Simulation summary

formula; symmetry; system; theory; result; experiment
YTa2NbO6; Ama2; -; Boltzmann equation in r2SCAN; "fractional contribution of intermode tunnelling to κph at T = 300 K from the phonon Boltzmann equation in r2SCAN 0.77 %; ratio of largest to smallest principal lattice thermal conductivity at 300 K from the phonon Boltzmann equation at the r²SCAN level 3.23; κ_lat along the lowest-conductivity axis (T = 300 K, BTE, r²SCAN) 9.08 W/(m·K); r2SCAN Boltzmann-equation mean phonon linewidth relative to frequency at 300 K 0.45 %; κl,avg at T = 300 K (r²SCAN) 22.4 W/(m·K)"; -
zinc-blende AlP; -; -; Boltzmann equation in r2SCAN; "fractional contribution of intermode tunnelling to κph at T = 300 K from the phonon Boltzmann equation in r2SCAN 0.00 %; ratio of largest to smallest principal lattice thermal conductivity at 300 K from the phonon Boltzmann equation at the r²SCAN level 1.00; κ_lat along the lowest-conductivity axis (T = 300 K, BTE, r²SCAN) 106.48 W/(m·K); r2SCAN Boltzmann-equation mean phonon linewidth relative to frequency at 300 K 0.30 %; average κL at 300 K (BTE, r2SCAN) 106.48 W/(m·K); isotropically averaged lattice contribution to the thermal conductivity for a crystallite size of 20 nm at 300 K (DFT, r2SCAN) 14.7 W/(m·K)"; thermal conductivity = 90 W/(m K) (zincblende, 298 K)
cubic Cd6PbO8; Fm-3m; -; Boltzmann equation in r2SCAN; "fractional contribution of intermode tunnelling to κph at T = 300 K from the phonon Boltzmann equation in r2SCAN 12.03 %; ratio of largest to smallest principal lattice thermal conductivity at 300 K from the phonon Boltzmann equation at the r²SCAN level 1.00; κ_lat along the lowest-conductivity axis (T = 300 K, BTE, r²SCAN) 3.75 W/(m·K); r2SCAN Boltzmann-equation mean phonon linewidth relative to frequency at 300 K 6.25 %; κl,avg at T = 300 K (r²SCAN) 3.75 W/(m·K)"; -
Y2HfO5; Cmcm; -; Boltzmann equation in r2SCAN; "fractional contribution of intermode tunnelling to κph at T = 300 K from the phonon Boltzmann equation in r2SCAN 3.35 %; ratio of largest to smallest principal lattice thermal conductivity at 300 K from the phonon Boltzmann equation at the r²SCAN level 1.60; κ_lat along the lowest-conductivity axis (T = 300 K, BTE, r²SCAN) 7.32 W/(m·K); r2SCAN Boltzmann-equation mean phonon linewidth relative to frequency at 300 K 1.69 %; average κL at 300 K (BTE, r2SCAN) 10.11 W/(m·K)"; -
monoclinic BeB2O4; P2_1/c; -; Boltzmann equation in r2SCAN; "fractional contribution of intermode tunnelling to κph at T = 300 K from the phonon Boltzmann equation in r2SCAN 0.40 %; ratio of largest to smallest principal lattice thermal conductivity at 300 K from the phonon Boltzmann equation at the r²SCAN level 1.45; κ_lat along the lowest-conductivity axis (T = 300 K, BTE, r²SCAN) 91.66 W/(m·K); r2SCAN Boltzmann-equation mean phonon linewidth relative to frequency at 300 K 0.23 %; κl,avg at T = 300 K (r²SCAN) 108.8 W/(m·K)"; -
hexagonal In4Se3S; P6_3mc; -; Boltzmann equation in r2SCAN+rVV10; "fractional contribution of intermode tunnelling to κph at T = 300 K from the phonon Boltzmann equation in r2SCAN 1.00 %; ratio of largest to smallest principal lattice thermal conductivity at 300 K from the phonon Boltzmann equation at the r²SCAN level 13.12; κ_lat along the lowest-conductivity axis (T = 300 K, BTE, r²SCAN) 0.85 W/(m·K); r2SCAN Boltzmann-equation mean phonon linewidth relative to frequency at 300 K 0.80 %; average κL at 300 K (BTE, r2SCAN) 7.68 W/(m·K)"; -
Be2GeO4; Pnma; -; Boltzmann equation in r2SCAN; "fractional contribution of intermode tunnelling to κph at T = 300 K from the phonon Boltzmann equation in r2SCAN 0.74 %; ratio of largest to smallest principal lattice thermal conductivity at 300 K from the phonon Boltzmann equation at the r²SCAN level 1.47; κ_lat along the lowest-conductivity axis (T = 300 K, BTE, r²SCAN) 35.73 W/(m·K); r2SCAN Boltzmann-equation mean phonon linewidth relative to frequency at 300 K 0.47 %; average κL at 300 K (BTE, r2SCAN) 43.73 W/(m·K)"; -
orthorhombic Zn2MgO3; Imm2; -; Boltzmann equation in r2SCAN; "fractional contribution of intermode tunnelling to κph at T = 300 K from the phonon Boltzmann equation in r2SCAN 0.42 %; ratio of largest to smallest principal lattice thermal conductivity at 300 K from the phonon Boltzmann equation at the r²SCAN level 1.37; κ_lat along the lowest-conductivity axis (T = 300 K, BTE, r²SCAN) 29.00 W/(m·K); r2SCAN Boltzmann-equation mean phonon linewidth relative to frequency at 300 K 0.97 %; κl,avg at T = 300 K (r²SCAN) 33.7 W/(m·K)"; -
trigonal Mn2RuC6N6; P-31m; -; Boltzmann equation in r2SCAN; "fractional contribution of intermode tunnelling to κph at T = 300 K from the phonon Boltzmann equation in r2SCAN 13.00 %; r2SCAN Boltzmann-equation mean phonon linewidth relative to frequency at 300 K 5.20 %"; -
tetragonal MoGa2O6; P4_2/mnm; -; Boltzmann equation in r2SCAN; "fractional contribution of intermode tunnelling to κph at T = 300 K from the phonon Boltzmann equation in r2SCAN 20.83 %; ratio of largest to smallest principal lattice thermal conductivity at 300 K from the phonon Boltzmann equation at the r²SCAN level 1.19; κ_lat along the lowest-conductivity axis (T = 300 K, BTE, r²SCAN) 4.23 W/(m·K); r2SCAN Boltzmann-equation mean phonon linewidth relative to frequency at 300 K 5.96 %; average κL at 300 K (BTE, r2SCAN) 4.76 W/(m·K)"; -
monoclinic Sn3Ba2O8; C2/m; -; Boltzmann equation in r2SCAN; "fractional contribution of intermode tunnelling to κph at T = 300 K from the phonon Boltzmann equation in r2SCAN 3.40 %; ratio of largest to smallest principal lattice thermal conductivity at 300 K from the phonon Boltzmann equation at the r²SCAN level 1.58; κ_lat along the lowest-conductivity axis (T = 300 K, BTE, r²SCAN) 5.12 W/(m·K); mean relative phonon linewidth at 300 K (r2SCAN) 1.7 %; κl,avg at T = 300 K (r²SCAN) 6.56 W/(m·K)"; -
monoclinic Mg2Eu3Sr3Si4O16; P2/c; temperature: 300; Boltzmann equation in r2SCAN; fractional contribution of intermode tunnelling to κph at T = 300 K from the phonon Boltzmann equation in r2SCAN 47.71 %; -
monoclinic Zn17Cd3O20; Pm; -; Boltzmann equation in r2SCAN; "fractional contribution of intermode tunnelling to κph at T = 300 K from the phonon Boltzmann equation in r2SCAN 5.57 %; ratio of the largest to the smallest principal lattice thermal conductivity at 300 K calculated with r2SCAN 1.5; smallest principal value of the lattice thermal conductivity tensor at 300 K calculated with the r²SCAN functional 9.55 W/(m·K); mean relative phonon linewidth at 300 K (r2SCAN) 0.9 %; average κL at 300 K (BTE, r2SCAN) 11.12 W/(m·K)"; -
orthorhombic W3Y2O12; Pba2; -; Boltzmann equation in r2SCAN; "fractional contribution of intermode tunnelling to κph at T = 300 K from the phonon Boltzmann equation in r2SCAN 53.96 %; ratio of largest to smallest principal lattice thermal conductivity at 300 K from the phonon Boltzmann equation at the r²SCAN level 1.21; κ_lat along the lowest-conductivity axis (T = 300 K, BTE, r²SCAN) 0.87 W/(m·K); mean relative phonon linewidth at 300 K (r2SCAN) 5.4 %; average κL at 300 K (BTE, r2SCAN) 0.97 W/(m·K)"; -
rock-salt InN; Fm-3m; -; Boltzmann equation in r2SCAN; "fractional contribution of intermode tunnelling to κph at T = 300 K from the phonon Boltzmann equation in r2SCAN 1.94 %; ratio of largest to smallest principal lattice thermal conductivity at 300 K from the phonon Boltzmann equation at the r²SCAN level 1.00; κ_lat along the lowest-conductivity axis (T = 300 K, BTE, r²SCAN) 14.48 W/(m·K); mean relative phonon linewidth at 300 K (r2SCAN) 4.6 %; average κL at 300 K (BTE, r2SCAN) 14.48 W/(m·K)"; InN (P63mc): thermal conductivity = 1.2 W/(cm K)
shandite SnInCo3S2; -; -; Boltzmann equation in r2SCAN; "fractional contribution of intermode tunnelling to κph at T = 300 K from the phonon Boltzmann equation in r2SCAN 2.61 %; ratio of largest to smallest principal lattice thermal conductivity at 300 K from the phonon Boltzmann equation at the r²SCAN level 1.71; κ_lat along the lowest-conductivity axis (T = 300 K, BTE, r²SCAN) 3.85 W/(m·K); r2SCAN Boltzmann-equation mean phonon linewidth relative to frequency at 300 K 1.53 %; average κL at 300 K (BTE, r2SCAN) 5.68 W/(m·K)"; -
Li2AuTaTe4; Pma2; -; Boltzmann equation in r2SCAN; "fractional contribution of intermode tunnelling to κph at T = 300 K from the phonon Boltzmann equation in r2SCAN 5.66 %; ratio of largest to smallest principal lattice thermal conductivity at 300 K from the phonon Boltzmann equation at the r²SCAN level 1.39; κ_lat along the lowest-conductivity axis (T = 300 K, BTE, r²SCAN) 0.81 W/(m·K); mean relative phonon linewidth at 300 K (r2SCAN) 4.2 %; average κL at 300 K (BTE, r2SCAN) 0.94 W/(m·K)"; -
orthorhombic Al2Si2O7; Pmn2_1; -; Boltzmann equation in r2SCAN; "fractional contribution of intermode tunnelling to κph at T = 300 K from the phonon Boltzmann equation in r2SCAN 7.44 %; ratio of largest to smallest principal lattice thermal conductivity at 300 K from the phonon Boltzmann equation at the r²SCAN level 2.03; smallest principal value of the lattice thermal conductivity tensor at 300 K calculated with the r²SCAN functional 3.10 W/(m·K); r2SCAN Boltzmann-equation mean phonon linewidth relative to frequency at 300 K 1.47 %; average κL at 300 K (BTE, r2SCAN) 5.16 W/(m·K)"; -
6H-SiC; P63mc; -; Boltzmann equation in r2SCAN; "fractional contribution of intermode tunnelling to κph at T = 300 K from the phonon Boltzmann equation in r2SCAN 0.20 %; ratio of largest to smallest principal lattice thermal conductivity at 300 K from the phonon Boltzmann equation at the r²SCAN level 1.57; κ_lat along the lowest-conductivity axis (T = 300 K, BTE, r²SCAN) 267.52 W/(m·K); r2SCAN Boltzmann-equation mean phonon linewidth relative to frequency at 300 K 0.13 %; average κL at 300 K (BTE, r2SCAN) 369.78 W/(m·K)"; thermal conductivity = 4.9 W/(cm K) (6H, 293 K, doping 1e17 cm-3)
monoclinic AlGa3Au3CuTe8; P2; -; Boltzmann equation in r2SCAN+rVV10; "fractional contribution of intermode tunnelling to κph at T = 300 K from the phonon Boltzmann equation in r2SCAN 16.57 %; ratio of largest to smallest principal lattice thermal conductivity at 300 K from the phonon Boltzmann equation at the r²SCAN level 3.74; κ_lat along the lowest-conductivity axis (T = 300 K, BTE, r²SCAN) 0.25 W/(m·K); r2SCAN Boltzmann-equation mean phonon linewidth relative to frequency at 300 K 7.47 %; average κL at 300 K (BTE, r2SCAN) 0.63 W/(m·K)"; -
Cd8SbAsP2I4; P-4; -; Boltzmann equation in r2SCAN+rVV10; "fractional contribution of intermode tunnelling to κph at T = 300 K from the phonon Boltzmann equation in r2SCAN 21.00 %; ratio of largest to smallest principal lattice thermal conductivity at 300 K from the phonon Boltzmann equation at the r²SCAN level 1.02; κ_lat along the lowest-conductivity axis (T = 300 K, BTE, r²SCAN) 0.60 W/(m·K); r2SCAN Boltzmann-equation mean phonon linewidth relative to frequency at 300 K 6.00 %; r²SCAN+rVV10 κl,avg at T = 300 K 0.60 W/(m·K)"; -
rhombohedral Y2Si7O2; R-3m; -; Boltzmann equation in r2SCAN; "fractional contribution of intermode tunnelling to κph at T = 300 K from the phonon Boltzmann equation in r2SCAN 2.06 %; ratio of the largest to the smallest principal lattice thermal conductivity at 300 K calculated with r2SCAN 3.5; mean relative phonon linewidth at 300 K (r2SCAN) 0.8 %; average κL at 300 K (BTE, r2SCAN) 18.53 W/(m·K)"; -
cristobalite-like GeSe2; I-42d; -; Boltzmann equation in r2SCAN+rVV10; "fractional contribution of intermode tunnelling to κph at T = 300 K from the phonon Boltzmann equation in r2SCAN 2.00 %; ratio of largest to smallest principal lattice thermal conductivity at 300 K from the phonon Boltzmann equation at the r²SCAN level 1.57; κ_lat along the lowest-conductivity axis (T = 300 K, BTE, r²SCAN) 3.02 W/(m·K); r2SCAN Boltzmann-equation mean phonon linewidth relative to frequency at 300 K 0.90 %; r²SCAN+rVV10 κl,avg at T = 300 K 3.6 W/(m·K)"; -
monoclinic La2Si2As2P3H; P2_1; -; Boltzmann equation in r2SCAN; "fractional contribution of intermode tunnelling to κph at T = 300 K from the phonon Boltzmann equation in r2SCAN 4.40 %; ratio of the largest to the smallest principal lattice thermal conductivity at 300 K calculated with r2SCAN 2.7; smallest principal value of the lattice thermal conductivity tensor at 300 K calculated with the r²SCAN functional 2.37 W/(m·K); mean relative phonon linewidth at 300 K (r2SCAN) 0.9 %; average κL at 300 K (BTE, r2SCAN) 4.27 W/(m·K)"; -
Sn2TeSe; P21/c; -; Boltzmann equation in r2SCAN+rVV10; "fractional contribution of intermode tunnelling to κph at T = 300 K from the phonon Boltzmann equation in r2SCAN 10.83 %; ratio of largest to smallest principal lattice thermal conductivity at 300 K from the phonon Boltzmann equation at the r²SCAN level 2.27; κ_lat along the lowest-conductivity axis (T = 300 K, BTE, r²SCAN) 0.67 W/(m·K); r2SCAN Boltzmann-equation mean phonon linewidth relative to frequency at 300 K 1.91 %; average κL at 300 K (BTE, r2SCAN) 1.06 W/(m·K)"; -
triclinic ScCsBr4; P-1; -; Boltzmann equation in r2SCAN; "fractional contribution of intermode tunnelling to κph at T = 300 K from the phonon Boltzmann equation in r2SCAN 34.56 %; ratio of largest to smallest principal lattice thermal conductivity at 300 K from the phonon Boltzmann equation at the r²SCAN level 2.69; κ_lat along the lowest-conductivity axis (T = 300 K, BTE, r²SCAN) 0.18 W/(m·K); r2SCAN Boltzmann-equation mean phonon linewidth relative to frequency at 300 K 7.03 %; κl,avg at T = 300 K (r²SCAN) 0.32 W/(m·K)"; -
Zn2AlTaN4; Pc; -; Boltzmann equation in r2SCAN; "fractional contribution of intermode tunnelling to κph at T = 300 K from the phonon Boltzmann equation in r2SCAN 0.42 %; ratio of largest to smallest principal lattice thermal conductivity at 300 K from the phonon Boltzmann equation at the r²SCAN level 1.02; κ_lat along the lowest-conductivity axis (T = 300 K, BTE, r²SCAN) 39.24 W/(m·K); r2SCAN Boltzmann-equation mean phonon linewidth relative to frequency at 300 K 1.01 %; κl,avg at T = 300 K (r²SCAN) 39.8 W/(m·K)"; -
monoclinic Nb3LiO8; P2_1/c; -; Boltzmann equation in r2SCAN; "fractional contribution of intermode tunnelling to κph at T = 300 K from the phonon Boltzmann equation in r2SCAN 25.42 %; ratio of largest to smallest principal lattice thermal conductivity at 300 K from the phonon Boltzmann equation at the r²SCAN level 1.61; smallest principal value of the lattice thermal conductivity tensor at 300 K calculated with the r²SCAN functional 2.10 W/(m·K); r2SCAN Boltzmann-equation mean phonon linewidth relative to frequency at 300 K 3.53 %; average κL at 300 K (BTE, r2SCAN) 2.69 W/(m·K)"; -
NbS3-I; P-1; -; Boltzmann equation in r2SCAN+rVV10; "fractional contribution of intermode tunnelling to κph at T = 300 K from the phonon Boltzmann equation in r2SCAN 1.39 %; ratio of largest to smallest principal lattice thermal conductivity at 300 K from the phonon Boltzmann equation at the r²SCAN level 13.04; lowest directional κL at 300 K (r2SCAN+vdW) 1.63 W/(m·K); mean relative phonon linewidth at 300 K (dispersion-corrected r2SCAN) 0.8 %; average κL at 300 K (BTE, r2SCAN) 12.56 W/(m·K)"; -
cubic ZrBa6O8; Fm-3m; -; Boltzmann equation in r2SCAN; "fractional contribution of intermode tunnelling to κph at T = 300 K from the phonon Boltzmann equation in r2SCAN 21.29 %; ratio of largest to smallest principal lattice thermal conductivity at 300 K from the phonon Boltzmann equation at the r²SCAN level 1.00; smallest principal value of the lattice thermal conductivity tensor at 300 K calculated with the r²SCAN functional 1.80 W/(m·K); r2SCAN Boltzmann-equation mean phonon linewidth relative to frequency at 300 K 6.32 %; average κL at 300 K (BTE, r2SCAN) 1.80 W/(m·K)"; -
ZnTe; F-43m; -; Boltzmann equation in r2SCAN+rVV10; "fractional contribution of intermode tunnelling to κph at T = 300 K from the phonon Boltzmann equation in r2SCAN 1.00 %; ratio of largest to smallest principal lattice thermal conductivity at 300 K from the phonon Boltzmann equation at the r²SCAN level 1.00; κ_lat along the lowest-conductivity axis (T = 300 K, BTE, r²SCAN) 20.38 W/(m·K); r2SCAN Boltzmann-equation mean phonon linewidth relative to frequency at 300 K 1.10 %; r²SCAN+rVV10 κl,avg at T = 300 K 20.4 W/(m·K)"; thermal conductivity = 18 W/(m K) (300 K)
tetragonal zircon BiVO4; I41/amd; -; Boltzmann equation in r2SCAN; "fractional contribution of intermode tunnelling to κph at T = 300 K from the phonon Boltzmann equation in r2SCAN 23.21 %; ratio of largest to smallest principal lattice thermal conductivity at 300 K from the phonon Boltzmann equation at the r²SCAN level 1.56; κ_lat along the lowest-conductivity axis (T = 300 K, BTE, r²SCAN) 1.60 W/(m·K); r2SCAN Boltzmann-equation mean phonon linewidth relative to frequency at 300 K 6.48 %; κl,avg at T = 300 K (r²SCAN) 1.9 W/(m·K)"; BiVO4 (C2/c): thermal conductivity = 1.74 W/(m K) (polycrystal, 96% dense, 295 K, laser flash diffusivity with DSC heat capacity)